DFT results

We ran PET-MAD-S 1.6 (machine-learned potential) on Cu$_{2}$NF (space group P$\bar{4}$m2) and found that its polycrystalline shear modulus in the Voigt-Reuss-Hill approximation is 10.88 GPa, its Hill Young's modulus E$_{H}$ is 31.64 GPa, its elastic constant C$_{11}$ is 129.4 GPa, its elastic constant C$_{12}$ is 88.99 GPa, its elastic constant C$_{13}$ is 95.28 GPa and its elastic constant C$_{33}$ is 256.0 GPa.

We ran PET-OMat-S (machine-learned potential) on LuBa$_{2}$Cu$_{3}$O$_{6}$ (space group P4/mmm) (under biaxial strain of +1% in the (110) plane) and found that its energy difference ΔE with respect to the unstrained lattice is 1.593 meV per atom and its mean in-plane stress (negative in compression) is 1.673 GPa.

We ran GGA-PBE on Sr2Co2Ge (space group Fdd2) and found that its net spin moment is 0.29 μB/atom.

When CuAu-ordered AlGaAs$_{2}$ (-0.5% axial strain in the [100] direction) is calculated with PBEsol+D3(BJ)+SOC, the calculated E$_{g}$^dir is 1.113 eV.

We ran r²SCAN on orthorhombic Ga4TeSeS2 (space group Fmm2) (-0.5% strain applied along the [001] axis) and found that its a-axis length is 6.253 Å, its cell length b is 10.95 Å, its unit-cell edge length c is 11.47 Å, its crystallographic density D$_{x}$ is 4.648 g/cc, its average nearest-neighbor distance is 2.532 Å and its minimum first-shell coordination distance d$_{min}$ of S is 2.305 Å.

When RbSn2PCl6 (space group P4/mmm) (+2.4% biaxial strain in the (100) plane) is calculated with MACE-MPA-0 (machine-learned potential), the energy difference ΔE with respect to the unstrained lattice is 6.459 meV per atom and the mean in-plane stress (negative in compression) is 1.273 GPa.

We ran GGA-PBEsol on InBAsSb (space group Pmm2) and found that its average DOS within approximately ±0.2 eV of the Fermi level is 0.444 states/eV per atom and its average band velocity magnitude at E$_{F}$ is 6.452 10⁵ m/s.

We ran GGA-PBEsol on LaRu$_{3}$As$_{2}$ (space group P6/mmm) (under biaxial strain of -1.6% in the (0001) plane) and found that its average DOS within approximately ±0.2 eV of the Fermi level is 0.649 states/eV per atom and its mean in-plane stress (negative in compression) is -4.807 GPa.

When ZrPtAs2Cl2 (space group P2/m) (at 1.5 GPa) is calculated with r2SCAN+D3(BJ), the a-axis length is 6.045 Å, the cell length b is 3.868 Å, the unit-cell edge length c is 6.253 Å, the crystallographic density D$_{x}$ is 6.615 g/cc, the average nearest-neighbor distance is 2.472 Å and the minimum first-shell coordination distance d$_{min}$ of Cl is 2.481 Å.

We ran GGA-PBEsol on TiSn$_{2}$SiO$_{8}$ (space group P3m1) (pressure: 2 GPa) and found that its a-axis length is 5.833 Å, its unit-cell edge length c is 9.710 Å, its crystallographic density D$_{x}$ is 2.561 g/cc, its average nearest-neighbor distance is 1.727 Å, its minimum first-shell coordination distance d$_{min}$ of Ti is 1.764 Å and its maximum first-shell Ti–neighbour separation r$_{max}$ is 1.793 Å.

When Ta$_{3}$W$_{2}$Pt$_{5}$ (space group P4/mmm) (under biaxial strain of -1.5% in the (001) plane) is calculated with GGA-PBE, the average DOS within approximately ±0.2 eV of the Fermi level is 0.688 states/eV per atom, the energy difference ΔE with respect to the unstrained lattice is 10.41 meV per atom and the mean in-plane stress (negative in compression) is -7.130 GPa.

We ran SevenNet-0 (machine-learned potential) on RuPdSn$_{8}$ (space group I$\bar{4}$c2) and found that its elastic constant C$_{44}$ is 7.22 GPa, its Voigt-Reuss-Hill Poisson ratio ν$_{VRH}$ is 0.412, its aggregate compressional wave velocity V$_{P}$ is 2.980 km/s, its S-wave velocity of the polycrystalline material is 1.151 km/s and its Debye characteristic temperature from elastic data is 134.4 K.

When Sn$_{2}$SSe (space group Pmm2) (+1.5% axial strain in the [001] direction) is calculated with GGA-PBE, the maximum first-shell Sn–neighbour separation r$_{max}$ is 3.292 Å and the mean transverse strain ε$_{trans}$ is -0.354 %.

When Ga3AlN3P (space group P3m1) (+4.5% shear strain between [0001] and [1-100]) is calculated with GGA-PBEsol, the average nearest-neighbor distance is 1.977 Å, the minimum first-shell coordination distance d$_{min}$ of N is 1.887 Å and the maximum first-shell N–neighbour separation r$_{max}$ is 2.018 Å.

We ran GGA-PBEsol on Pb$_{2}$SnTiO$_{6}$ (space group P4/mmm) (pressure: 3 GPa) and found that its ΔV/V$_{0}$ is -1.626 %.

When a 2D sheet of As$_{2}$Te$_{3}$ (-0.8% in-plane biaxial strain) is calculated with LDA+SOC, the calculated bandgap is 0.49 eV.

When ScAlO$_{3}$ (space group C2/m) is calculated with SevenNet-0+D3(BJ) (machine-learned potential), the lowest ω$_{opt}$(Γ) (< 0 if imaginary) is 99.64 cm-1.

We ran GGA-PBEsol on InGaPSb (space group R3m) and found that its V/N is 26.9 A^3/atom.

We ran GGA-PBEsol on HfWTaC3 (space group P3m1) and found that its V/N is 11.1 A^3/atom.

We ran r2SCAN+rVV10 on Fe$_{2}$H$_{3}$P$_{3}$O$_{9}$ (space group P6$_{3}$/m) (remark: not the ground state) and found that its calculated bandgap is 1.81 eV.

We ran optB88-vdW on BaSr$_{2}$Hf$_{3}$O$_{9}$ (space group P4/mmm) (remark: doubtful) and found that its hole effective mass m$_{h}$* harmonically averaged over directions is 1.285 m_0.

In experiments on Si (cubic diamond, Fd-3m), the bulk modulus is 98 GPa (298 K). We ran Tersoff (force field) on hexagonal diamond Si (space group P63/mmc) and found that its compression modulus is 98 GPa.

When Ni$_{4}$FeRu$_{3}$ (space group R$\bar{3}$m) (pressure: 5 GPa) is calculated with LAK, the average DOS within approximately ±0.2 eV of the Fermi level is 0.849 states/eV per atom, the spin polarization near E$_{F}$ is -2.34 % and the largest atomic spin magnetic moment is 3.138 μB.

Measurements on Ni2Si (P63/mmc) at ambient pressure find a volume of 10.22 Å³/atom (diffraction). When theta-Ni$_{2}$Si (pressure: 10 GPa) is calculated with PET-OMat-S (machine-learned potential), the V/N is 10.5 A^3/atom.